GdCd4O(BO3)3 (Cm); PBE+D3; length of lattice vector a: 7.963 Å; unit cell dimension b: 15.784 Å; c-axis lattice parameter: 3.540 Å; lattice parameter β: 100.10 degrees
marcasite-type osmium diphosphide; B3LYP; formation enthalpy: -0.57 eV atom⁻¹ [lab value: formation enthalpy -33 kcal/mol (298 K)]
HoRh (No. 221); BLYP; length of lattice vector a: 3.461 Å [lab value: a = 3.387 Å (CsCl type)]
sphalerite-type copper(I) fluoride; LDA; length of lattice vector a: 4.666 Å
Cd3As2 (I41/acd); r²SCAN+D4; volume per atom: 25.6 Å³/atom [lab value: volume 25.36 Å³/atom (100 K, diffraction)]
antifluorite lithium sulfide; revPBE; length of lattice vector a: 5.776 Å [lab value: a = 5.7 Å (fluorite)]
Eu₃In₂P₄ (No. 58); PBEsol; net spin moment: 2.32 μB per atom
PbVO₂(SeO₃)F (No. 61); rVV10; length of lattice vector a: 8.206 Å; unit cell dimension b: 13.051 Å; c-axis lattice parameter: 9.902 Å [lab value: a = 8.147, b = 13.026, c = 9.812 Å (293 K, diffraction, on the paper's own axes)]
rock-salt zirconium carbide (No. 225); SCAN; volume per atom: 13.1 Å³/atom [lab value: volume 12.98 Å³/atom (298 K, diffraction)]
YGa (No. 63); LDA; length of lattice vector a: 4.230 Å; unit cell dimension b: 10.668 Å; c-axis lattice parameter: 3.973 Å [lab value: a = 4.302, b = 10.86, c = 4.073 Å (on the paper's own axes)]
AlB2-type yttrium disilicide; BLYP; volume per atom: 20.4 Å³/atom [lab value: volume 17.71 Å³/atom (diffraction)]
inverse perovskite lithium barium fluoride; RPBE (remark: of the electrons alone, at long wavelengths); refractive index n: 1.58; optical birefringence: 0.000 [lab value: refractive index 1.5 (at 589 nm)]